Simulation summary

Crystal; Symmetry; Case; Theory; Remark; Result; experiment
LiFePO4; #62; -3% biaxial (001) strain at constant perpendicular cell length; PET-OMat-S (machine-learned potential); not the ground state; "strain-induced change in total energy 13.87 meV per atom; average in-plane stress (σxx + σyy)/2 (tensile > 0) -7.308 GPa"; -
Nb2SnMoS8; -; sheet, +3.2% uniaxial strain along a shortest lattice vector; DFT (PBEsol); -; "density of states N(E) averaged over approximately EF ± 0.2 eV 0.449 states/eV per atom; strain-induced change in total energy 6.639 meV per atom; σ2D (uniaxial, tensile positive) 1.817 N/m"; -
rock-salt TiN; Fm-3m; +2% biaxial strain in the (001) plane; PET-OMAD-S (machine-learned potential); -; cell volume per atom 9.6 Å^3/atom; unstrained TiN (Fm-3m): volume 9.51 Å³/atom (diffraction)
Mg3PAs; #25; under biaxial strain of +2% in the (001) plane; DFT (PBEsol); without LO-TO splitting; highest phonon wavenumber at q = 0 (without LO–TO splitting) 361 cm-1; -